Calculated properties

When Sr4Hf3TiO12 [P-1] is calculated with the study of doping limits (r2SCAN, against HSE06's band edges), the p-type pinning energy relative to the VBM is 1.27 eV. We ran r2SCAN meta-GGA on Rb2In4O7 [P-31m] and found that its compression modulus is 100 GPa. When the (001) surface of Mg8Hg3GeS12 [P1] is calculated with r2SCAN meta-GGA, the surface energy per unit area is 0.34 J m⁻². When Cu2ZnGeTe3S [Cm] is calculated with HSE06+D3, the calculated band gap is 0.64 eV. We ran r2SCAN meta-GGA on the InZr4N3 (10-12) surface [P63/mmc] and found that its work function Φ is 3.06 eV. When TiPt [P-6m2] (spin polarization neglected) is calculated with r2SCAN meta-GGA, the average volume per atom is 15.7 Å³ per atom. In the lab, TiPt (Pm-3m) shows a volume of 16.26 Å³/atom (diffraction). We ran r2SCAN meta-GGA on LaRhSb [Pnma] and found that its ρ is 8.56 g/cm^3, its E_hull (compound itself excluded from the hull) is -12 meV atom⁻¹, its cohesive energy per atom is 5.07 eV/atom and its electronic density of states at the Fermi level N(E_F) is 0.74 per eV per atom. When rhombohedral antimony telluride [R-3m] (scheme: MBD-FI, parts: layers) is calculated with HSE06 without dispersion (on r2SCAN+rVV10's structures), the HSE06 interlayer binding energy without van der Waals correction is 1.4 meV/Å².